Crystal  Symmetry  System  Theory  Remark  Result  experiment
TaNb5Co2  I4/mmm  -  PBEsol  without LO-TO splitting  highest-frequency Γ mode without LO–TO splitting 234 cm⁻¹  -
ordered In₀.₂₅Al₀.₇₅Sb  P4̄3m  -  r2SCAN+D3(BJ)  -  calculated bandgap 1.2 eV  -
ZrNi₂Zn₃  P6/mmm  -  PET-OMat-S (machine-learned potential)  -  K0 133 GPa  -
SrAgRhH₆  F4̄3m  in the unit cell of CaAgRhH₆  LDA  -  calculated Eg^dir 3.027 eV  -
YWN₃  P2₁/m  -  rev-vdW-DF2  -  calculated bandgap 1.4 eV  -
Ti₃Mo₂Co  P4/mmm  -  PBEsol+SOC  -  mean density of states in a window of roughly ±0.2 eV centred on EF 1.144 states/eV per atom; largest atomic spin magnetic moment 0.489 Bohr magnetons; maximum absolute site-resolved orbital moment m_orb 0.027 Bohr magnetons  -
TiPtSSe₃  Pm  -  HSE06+D3(BJ)  -  volume per atom 19 Å^3/atom  -
AgCl3  R-3m  -  RPA@r2SCAN  -  enthalpy of formation -0.2 eV per atom  -
AlCl3  R-3  at 3 GPa  rVV10  -  volume per atom 20 Å^3/atom  AlCl3 (C2/m) at ambient pressure: volume = 22.09 Å³/atom (diffraction)
Hg₆S₂Te₃Se  P1  -  PBEsol  -  polycrystalline shear modulus in the Voigt-Reuss-Hill approximation 14.27 GPa; VRH Young's modulus 38.96 GPa; ω_max(Γ) of the simulation cell 248.6 cm⁻¹; energy relative to the composition-weighted average of Hg₃SSe₂ and Hg₃STe₂ in their Cc forms 2.895 meV/atom; Hill-averaged Poisson ratio 0.365; isotropic aggregate VP 2.916 km/s  -
ZrNiCu₄  F4̄3m  -  EAM (force field)  -  volume per atom 13 Å^3/atom  -
CsNa₂SbO₄  I4̄2m  -  LDA  -  lowest zone-centre optic mode frequency (negative when imaginary) 91.61 cm⁻¹; ⟨ε∞⟩ 3.119; static refractive index n(0) averaged over directions 1.766; extraordinary minus ordinary refractive index 0.018  -
K₂CaH₃F  Immm  -  PBEsol+D4  -  ε(0) 14  -
RhGaS  Pmn2₁  +1% strain applied along the [010] axis  HSE06  -  calculated Eg^dir 1.062 eV; strain-induced change in total energy 0.966 meV/atom; axial stress under uniaxial loading (tensile positive) 1.937 GPa  -
La3InC  Pm-3m  -  LDA  -  volume per atom 27 Å^3/atom  -
CaMnF6  R-3  -  PBEsol  -  largest atomic spin magnetic moment 2.478 Bohr magnetons  -